First-principles data

In experiments on Zn3P2S8 (P-4n2), the band gap is 3.12 eV (optical). DFT-HSE06 gives Zn3P2S8 [P-4n2] a calculated Eg (direct) of 3.56 eV.

PBE+U gives Fe2(SeO3)3 [P63/m] a calculated Eg (direct) of 2.21 eV.